Bi₃InS₃Se₃ [R3m], +2% equibiaxial strain in (001) by PET-MAD-S 1.6+D3(BJ) (machine-learned potential) → average volume per atom 26.9 Å³ per atom
Mn₃FeCo₁₂ [P4/mmm] by PET-OMat-S (machine-learned potential) → incompressibility 150 GPa
BiSb₅Te₉ [Cm], +2.4% equibiaxial strain in (001) by PBE+D3(BJ) → average volume per atom 32.5 Å³ per atom
InBAsBi [R3m] by PET-MAD-S 1.6 (machine-learned potential) → C44 33.41 GPa, VRH Poisson's ratio 0.245, longitudinal sound speed in the polycrystalline material 3.942 km s⁻¹, transverse wave speed cT in a polycrystalline solid 2.290 km s⁻¹, elastic Debye temperature θD 260.3 K
NbWCN [P3m1], +0.75% equibiaxial strain in (0001) by PBE → density of states N(E) averaged over approximately EF ± 0.2 eV 0.146 states/eV per atom, energy relative to the unstrained structure 2.901 meV per atom, mean in-plane stress (negative in compression) 5.692 GPa
ordered Hf₀.₅Zr₀.₅Ge₀.₅Si₀.₅O₄ [I4̄], +1.6% equibiaxial strain in (001) by LDA (remark: doubtful) → hole eff. mass (directional harmonic avg.) 1.541 m₀
ZrS₂ [Pca2₁], +1.5% strain applied along the [100] axis by HSE06@PBE → calculated E_gap 1.81 eV; vs measured: ZrS2 (P-3m1): band gap 1.68 eV (n-type)
NbN [Fm3̄m] by LDA → cell parameter a 4.358 Å, theoretical density 8.583 g cm⁻³, mean nearest-neighbour distance 2.179 Å; vs measured: a = 4.389 Å (rocksalt), density 8.4 g/cm³ (NaCl type)
Hf₃Zr₄N₇ [C2/m], +1% equibiaxial strain in (100) by PBE → density of states N(E) averaged over approximately EF ± 0.4 eV 0.330 states/eV per atom, energy relative to the unstrained structure 3.224 meV per atom, mean in-plane stress (negative in compression) 4.437 GPa
anti-CdI2-type Ag₂O by LAK → average volume per atom 15.7 Å³ per atom; vs measured: Ag2O (Pn-3m): volume 17.50 Å³/atom (diffraction)
Pb₂GeGa₅ [P3m1] by PBEsol → density of states N(E) averaged over approximately EF ± 0.2 eV 0.421 states/eV per atom
ordered In₀.₅Al₀.₅N [P3m1], -2% equibiaxial strain in (0001) by GW (G₀W₀@PBE) → calculated minimum vertical band gap 1.624 eV; vs measured: In0.5Al0.5N (alloy, wurtzite, P63mc): optical gap 2.56 eV (film, sputtered on sapphire, degenerate n-type 10^20-10^21 cm-3, Burstein-Moss shifted)